Simulation summary

cubic AlCdFe6 in Pm-3, #200, 1/1 superlattice by optPBE-vdW → energy of formation 0.13 eV per atom
cubic LaMn2 in Fd-3m, #227 by PET-OMat-S (machine-learned potential) (remark: not the ground state) → energy of formation 0.22 eV per atom
orthorhombic Ag3Al in Pmmn, #59 by OFR2 (remark: doubtful: it includes the strain energy of another functional's geometry) → energy of formation -0.06 eV per atom
orthorhombic CsKN4NbV in Pmm2, #25, 2/2 superlattice by PBEsol → energy of formation -0.80 eV per atom
cubic HfPd3 in Pm-3m, #221 by r2SCAN+SOC (remark: doubtful: it includes the strain energy of another functional's geometry) → energy of formation -0.87 eV per atom [experimental value: HfPd3 (P63/mmc): formation enthalpy = -354 kJ/mol (powder, direct synthesis calorimetry)]
cubic LaOs4Y in F-43m, #216, 1/1 superlattice by HSE06 → energy of formation -0.06 eV per atom
monoclinic GaGeNi4Sr2 in P2_1/m, #11, 2/2 superlattice by PET-OMat-S (machine-learned potential) → energy of formation -0.37 eV per atom
YGe3 in Cmcm by PBEsol → energy of formation -0.54 eV per atom
orthorhombic Co2Fe4MnNi in Pmmm, #47, 1/1 superlattice by WC (remark: doubtful: it includes the strain energy of another functional's geometry) → energy of formation 0.01 eV per atom
NaPoSe2 in I41/amd by r²SCAN → energy of formation -0.63 eV per atom
TiNbMoCu in Pmmm, 2 + 2 superlattice by r²SCAN → energy of formation -0.07 eV per atom
tetragonal GeNi2SiZr in I4mm, #107, 1/1 superlattice by HSE06 (remark: doubtful: it includes the strain energy of another functional's geometry) → energy of formation -0.76 eV per atom